* TiP-type ZrAs, +2% (0001) biaxial strain: GGA-PBEsol mean atomic volume 20.3 Å^3/atom; vs experimental value: unstrained ZrAs (P63/mmc): volume = 20.16 Å³/atom (diffraction)
* epsilon-Ti₂N, +2.4% (001) biaxial strain: GGA-PBE mean atomic volume 12.9 Å^3/atom; vs experimental value: unstrained Ti2N (P42/mnm): volume = 12.37 Å³/atom (diffraction)
* ordered ZnS₀.₅Se₀.₅ in P4̄m2, -2% (001) biaxial strain: r2SCAN+rVV10 mean atomic volume 20.5 Å^3/atom
* L12 Pt₃Zn in Pm3̄m: PET-OMat-S (machine-learned potential) mean atomic volume 15.1 Å^3/atom; vs experimental value: volume = 14.75 Å³/atom (diffraction)